Computed values

HfTiBr3Cl3 (P-31m), 2 + 2 superlattice; r2SCAN+D3(BJ); ΔE_f: -1.86 eV per atom
orthorhombic molybdenum diarsenide (Cmc21); HSE06 hybrid DFT; V/N: 16.7 Å3/atom [lab value: MoAs2 (C2): volume 16.77 Å³/atom (diffraction)]
Sr2MnZnO2Se2 (P3m1); PBEsol+DMFT; largest local d moment surviving at long times in the paramagnet: 4.785 μ_B; maximum instantaneous local moment of a d shell: 4.808 μ_B
monoclinic SrSbO2Cl (P21/m); optB88-vdW; m_e*: 0.93 m_e
Mo2SiP (Pmc21), 1 + 1 superlattice; r2SCAN meta-GGA; theoretical energy gap: 0.00 eV
tetragonal hafnium diantimonide (P4/nmm); rSCAN; DOS within ~0.4 eV of E_F: 0.332 states/eV per atom
hexagonal zirconium iron selenide (Zr6FeSe2) (P-62m); DFT (PBEsol); V/N: 18.7 Å3/atom
trigonal YCu3AsP (P3m1), (1+1) SL; WC; DOS within ~0.4 eV of E_F: 0.114 states/eV per atom
cubic holmium digallide (Fd-3m); BEEF-vdW (remark: doubtful: the cell isn't fully relaxed); theoretical energy gap: 0.00 eV
tetragonal Sr2Pt4SnGeSi2 (P-4m2), (1+1) SL; r2SCAN meta-GGA; ΔE_f: -0.92 eV per atom
tetragonal intermetallic Li2Cd2Ag (P4/m), (1+1) SL; MS-PBEl; V/N: 17.7 Å3/atom
monoclinic Rb2Al2AsP (P2/m), (1+1) SL; HSE06 hybrid DFT; m_e*: 0.41 m_e